{"compound": "Ru2PtNiGe4", "space_group": "Pm", "method": "MACE-MPA-0+D3(BJ) (machine-learned potential)", "Hill shear modulus [GPa]": 69.52, "Young's modulus (Voigt–Reuss–Hill average) [GPa]": 184.2}
{"compound": "LiKH2Se2", "space_group": "P-4m2", "method": "PBE0@PBE", "calculated minimum direct band gap [eV]": 4.155}
{"compound": "HfGeSi", "space_group": "Fdd2", "method": "PET-MAD-S 1.6 (machine-learned potential)", "B0 [GPa]": 117}
{"compound": "GaS (gallium monosulfide)", "space_group": "P63mc", "system": "+1.12% shear deformation between [1-100] and [11-20]", "method": "SevenNet-0+D3(BJ) (machine-learned potential)", "strain energy Es [meV atom⁻¹]": 0.197, "σ_shear [GPa]": 0.264}
{"compound": "Tl3GeF7", "space_group": "P4/mbm", "system": "biaxial ε∥ = +0.8%, (001) plane", "method": "r2SCAN", "out-of-plane strain ε⊥ for the (001) orientation [%]": -0.825}
{"compound": "Zn6HfSrGe3", "space_group": "P-6", "system": "biaxial ε∥ = -0.8%, (0001) plane", "method": "PBEsol", "out-of-plane strain ε⊥ for the (0001) orientation [%]": 0.611}
{"compound": "Pd3As", "space_group": "I-4", "method": "PBE", "mean density of states in a window of roughly ±0.4 eV centred on EF [states/eV per atom]": 0.434}
{"compound": "Mg3SeTe2", "space_group": "P3m1", "system": "biaxial ε∥ = +1%, (0001) plane", "method": "PBEsol", "strain energy Es [meV atom⁻¹]": 1.237, "average in-plane normal stress (+ tensile, − compressive) [GPa]": 0.656}
{"compound": "3C-carborundum", "method": "PET-MAD-S 1.6 (machine-learned potential)", "S-wave velocity of the polycrystalline material [km s⁻¹]": 7.317, "Debye temperature from elastic constants [K]": 1100, "experimental value": "Debye temperature = 1200 K (3C, 300 K); SiC (phase not stated): transverse speed of sound = 7.27 km/s (approximate)"}
{"compound": "Sc2InN3", "space_group": "P4/mmm", "method": "PBEsol", "Hill shear modulus [GPa]": 132.7, "Young's modulus (Voigt–Reuss–Hill average) [GPa]": 325.9, "single-crystal elastic constant C11 [GPa]": 401.0, "single-crystal elastic constant C12 [GPa]": 86.21, "single-crystal elastic constant C13 [GPa]": 122.0}
{"compound": "AlGaInScO6", "space_group": "R3", "method": "PBEsol", "calculated minimum direct band gap [eV]": 3.080}
{"compound": "Hf3N2", "space_group": "R3m", "system": "biaxial ε∥ = -0.75%, (0001) plane", "method": "PBE", "cell volume per atom [Å3/atom]": 14}
{"compound": "Al2NP", "space_group": "R3m", "method": "vdW-DF-cx", "Hill shear modulus [GPa]": 47.79, "Young's modulus (Voigt–Reuss–Hill average) [GPa]": 125.0, "single-crystal elastic constant C11 [GPa]": 163.7, "single-crystal elastic constant C12 [GPa]": 71.22, "single-crystal elastic constant C13 [GPa]": 65.97, "single-crystal elastic constant C33 [GPa]": 256.5}
{"compound": "InAgPdFe", "space_group": "F-43m", "system": "at p = 2 GPa", "method": "AM05", "DOS(EF) [states/eV per atom]": 0.783, "⟨vF⟩ [10⁵ m/s]": 3.670, "spin polarisation near the Fermi level [%]": -59.62, "largest single-site spin moment (m_max) [μ_B]": 3.092}
{"compound": "Sn3SSe5", "space_group": "R3", "system": "+1.5% biaxial strain in (0001), no Poisson relaxation", "method": "LAK", "calculated band gap [eV]": 1.0, "experimental value": "unstrained Sn3SSe5 (alloy, P-3m1): optical gap = 1.41 eV (300 K, piezoreflectance)"}
{"compound": "InB3N4", "space_group": "P-6m2", "method": "PBE", "remark": "without LO-TO splitting", "ω_max(Γ) [cm^-1]": 1258}
{"compound": "PtNi3", "space_group": "P-6m2", "method": "MACE-MPA-0 (machine-learned potential)", "E_form [eV per atom]": 0.0}
{"compound": "Bi4Sb2Te5Se", "space_group": "P3m1", "system": "+3% biaxial strain in the (0001) plane", "method": "PBE+D3(BJ)", "cell volume per atom [Å3/atom]": 33}
{"compound": "VTi3S5Se3", "space_group": "P3m1", "system": "with the lattice vectors of Mo3VS5Se3", "method": "PBE", "calculated band gap [eV]": 0.0}
{"compound": "Co2Pd", "space_group": "P-3m1", "method": "LDA", "net magnetization [μ_B/atom]": 1.2}
{"compound": "SnCdMgGeO6", "space_group": "R3", "method": "r2SCAN", "calculated minimum direct band gap [eV]": 2.299}
{"compound": "WNb3O8", "space_group": "P2/m", "system": "-2% [010] uniaxial strain", "method": "PBE", "mean density of states in a window of roughly ±0.4 eV centred on EF [states/eV per atom]": 0.430, "σ_uniaxial (tensile > 0) [GPa]": -6.086}
{"compound": "TlScCs2Cl6", "space_group": "Fm-3m", "system": "+1.6% biaxial strain in (001), no Poisson relaxation", "method": "LDA", "orientationally averaged effective hole mass (harmonic average) [m_0]": 0.620, "strain energy Es [meV atom⁻¹]": 3.411, "average in-plane normal stress (+ tensile, − compressive) [GPa]": 1.050}
{"compound": "VTiS4", "space_group": "P-3m1", "system": "with the lattice vectors of HfVS4", "method": "PBE+D3(BJ)", "mean NN distance [angstrom]": 2.415, "mean distance between the titanium site and the 6 closest atoms [angstrom]": 2.430}
{"compound": "Mo2WZrN4", "space_group": "P-3m1", "system": "-1.5% biaxial strain in (11-20), no Poisson relaxation", "method": "SevenNet-l3i5 (machine-learned potential)", "strain energy Es [meV atom⁻¹]": 14.06, "average in-plane normal stress (+ tensile, − compressive) [GPa]": -13.87}
{"compound": "ordered Ge0.2Si0.8", "space_group": "R-3m", "system": "uniaxial [1-100] strain of +1.5%, laterally clamped", "method": "GFN1-xTB (tight binding)", "strain energy Es [meV atom⁻¹]": 2.272, "σ_uniaxial (tensile > 0) [GPa]": 2.119}
{"compound": "TiSi3O8", "space_group": "R3m", "system": "at p = 1.5 GPa", "method": "GLLB-SC", "calculated minimum direct band gap [eV]": 6.853}
{"compound": "rutile NiF2", "space_group": "P42/mnm", "system": "+1.2% biaxial strain in the (001) plane", "method": "LAK", "largest single-site spin moment (m_max) [μ_B]": 1.758, "experimental value": "unstrained NiF2 (tetragonal, P42/mnm): ordered moment = 2 μB (for Ni, 23 K)"}
{"compound": "In8N7As", "space_group": "Fmm2", "method": "GFN1-xTB (tight binding)", "cell volume per atom [Å3/atom]": 18}
{"compound": "rutile SnO2", "space_group": "P42/mnm", "system": "+3.6% shear strain between [100] and [001]", "method": "rigid-ion Morse (force field)", "remark": "without LO-TO splitting", "ω_max(Γ) [cm^-1]": 859, "experimental value": "unstrained SnO2 (rutile, P42/mnm): highest zone-centre phonon = 782 cm⁻¹ (single crystal, B2g)"}
{"compound": "Ga4P2AsSb", "space_group": "P1", "system": "on the lattice of In4P2AsSb", "method": "PBEsol", "lowest optical phonon frequency at Γ (imaginary shown as negative) [cm^-1]": 61.42}
{"compound": "Ga2AlN2P", "space_group": "P3m1", "method": "PBEsol", "E_form [eV per atom]": -0.6}